Computed values

[DFT-PBEsol] Mn2GeMoO7 [Cm]: atomic volume = 12.8 Å3/atom
[DFT-PBE] TaNb2N3 [#63], ordered Cmcm structure with 56% unlike-atom pairs: formation energy = -1.12 eV/atom
[DFT-PBEsol] Sb2S2Te [#139], at 2 gigapascals (remark: without LO-TO splitting): top zone-centre optical mode = 303 cm^-1
[PET-OMAD-S (machine-learned potential)] monoclinic Nb6C5 [C2/m]: formation energy = -0.70 eV/atom
[DFT-PBEsol] Pb2SnTiO6 [P4/mmm]: atomic volume = 12.7 Å3/atom
[PET-OMat-S (machine-learned potential)] TiTaAlC [#164], +1.5% biaxial strain parallel to (0001): atomic volume = 14.6 Å3/atom
[HSE06@PBE] alpha-molybdenum ditelluride, uniaxial strain ε = +2.4% along [1-100]: computed energy band gap = 1.03 eV; vs measured: unstrained MoTe2 (2H, P63/mmc): band gap 1.0 eV (indirect, bulk)
[SevenNet-0 (machine-learned potential)] Nb2VRu3Si3 [#38] (remark: without LO-TO splitting): top zone-centre optical mode = 438 cm^-1
[DFT-PBEsol] WMoSe4, atomically thin sheet, uniaxially strained in-plane by +1.5%, normal to a shortest lattice vector, remaining dimensions unchanged (remark: without LO-TO splitting): top zone-centre optical mode = 341 cm^-1
[DFT-PBEsol] In2GaP2As [Imm2]: transverse wave speed c_T in a polycrystalline solid = 2.681 km s⁻¹, Debye temperature from elastic wave velocities = 306.5 K
[DFT (LDA)] WC-type niobium nitride [#187], uniaxial strain ε = +0.5% along [0001]: atomic volume = 10.5 Å3/atom; vs measured: unstrained NbN (P-6m2): volume 10.44 Å³/atom (diffraction)
[DFT-PBEsol] CaTaNb2O6 [#38]: maximum first-shell bond length around niobium = 2.173 Å